Formula & Symmetry & System & Functional & Remark & Result & experimental value \\
\hline
CaZr2Ir2 & I4/mmm, #139 & - & r2SCAN meta-GGA & - & a-axis lattice constant 4.510 Å; unit cell dimension c 11.02 Å; crystal density 8.992 g/cc; average nearest-neighbour interatomic distance 2.789 Å; minimum first-shell distance around Ca 3.436 Å; maximum first-shell bond length around calcium 3.561 Å & - \\
LiZrRuP & F-43m & - & DFT (PBEsol) & - & calculated VBM–CBM gap 1.15 eV & - \\
LiZn2GaCd & I-4m2, #119 & - & r2SCAN meta-GGA & - & crystal density 5.460 g/cc; average nearest-neighbour interatomic distance 2.640 Å; a-axis lattice constant 4.110 Å; unit cell dimension c 11.52 Å; mean Cd-site bond distance (CN = 8) 2.785 Å & - \\
CaRu2GeAs & I4mm, #107 & ε_biax = +1% in the (100) plane & DFT (PBEsol) & - & volume 17.9 Å³/atom & - \\
TiTaVC2 & C2, #5 & - & rMS-RPBEl & - & DOS within ~0.4 eV of EF 0.452 states/eV per atom; enthalpy of mixing ΔH_mix from the Immm end members TiTa2C2 and TiV2C2 32.86 meV per atom & - \\
Ba2Au2In & Immm, #71 & - & PET-MAD-S 1.6 (machine-learned potential) & - & G_VRH 16.13 GPa; Hill-averaged Young's modulus 42.51 GPa; Poisson's ratio (Hill) 0.318; vL (polycrystal) 2.675 km/s; S-wave velocity of the polycrystalline material 1.383 km/s; θD from elastic constants 147.0 K & - \\
HfZrSiGeO8 & I-4m2, #119 & - & DFT (PBEsol) & - & static dielectric constant 13.7 & - \\
SrBi2ZrO6 & R3, #146 & - & DFT (PBEsol) & - & elastic stiffness constant C33 97.65 GPa; elastic stiffness constant C44 29.51 GPa; Poisson's ratio (Hill) 0.400; vL (polycrystal) 3.917 km/s & - \\
CsPdBr3 & C2/m & +4.5% biaxial strain in the (100) plane & PET-OMat-S (machine-learned potential) & - & volume 42.0 Å³/atom & - \\
AgCu2Al & I4/mmm, #139 & - & r²SCAN+rVV10 & - & calculated VBM–CBM gap 0.00 eV & - \\
SrNiAuZn2 & Cmcm, #63 & - & r2SCAN meta-GGA & - & mean interatomic distance between nickel and its 5 nearest neighbouring atoms 2.452 Å & - \\
open-framework Si (Si24) & Cmcm, #63 & uniaxial ε_[010] = +1.6%, ε⊥ = 0 & HSE06 hybrid DFT & - & calculated VBM–CBM gap 1.09 eV & unstrained Si (Cmcm): band gap 1.29 eV (powder, optical absorption edge) \\
Ba2BiTaO6 & R-3, #148 & - & DFT (PBEsol) & - & formation enthalpy -2.62 eV/atom & - \\
InGaAsP & P-4m2, #115 & - & HSE06 hybrid DFT & - & calculated VBM–CBM gap 1.16 eV & - \\
face-centered cubic Ir & - & ε_biax = +0.8% in the (111) plane & HSEsol & - & DOS within ~0.2 eV of EF 0.729 states/eV per atom; avg. Fermi velocity vF 9.451 10⁵ m/s & - \\
Be4IrTl & F-43m, #216 & - & r2SCAN meta-GGA & - & formation enthalpy 0.02 eV/atom & - \\
SrPdAl3 & I4mm, #107 & +2.25% shear, axes [001] and [110] & DFT (PBEsol) & - & lowest q = 0 optical phonon frequency ν_opt (minus sign if imaginary) 102.4 cm^-1 & - \\
BaCuAl6 & P4/mmm, #123 & - & HSE06 hybrid DFT & - & DOS within ~0.2 eV of EF 0.272 states/eV per atom & - \\
Ti3Si4C7 & R3m, #160 & - & r²SCAN+D3(BJ) & - & formation enthalpy -0.28 eV/atom & - \\
Nb3Ru2Cu & P4/mmm & - & OFR2 & doubtful: it includes the strain energy of another functional's geometry & formation enthalpy -0.07 eV/atom & - \\
Pb3Sn2S3Se2 & R3m, #160 & at 0.5 GPa & DFT (PBEsol) & - & lowest q = 0 optical phonon frequency ν_opt (minus sign if imaginary) 35.31 cm^-1 & - \\
TlAlPAs & P-4m2, #115 & - & r2SCAN meta-GGA & - & volume 25.0 Å³/atom & - \\
CoAl2Cu & P4/mmm, #123 & - & r2SCAN meta-GGA & - & DOS within ~0.4 eV of EF 0.287 states/eV per atom; spin polarisation near the Fermi level -4.75 %; ω_max(Γ) of the simulation cell 396.5 cm^-1; max. atomic spin moment ms 0.813 μB & - \\
GeS2 & Fdd2, #43 & - & r2SCAN meta-GGA & without LO-TO splitting & maximum zone-center phonon frequency (no LO-TO splitting) 433 cm^-1 & - \\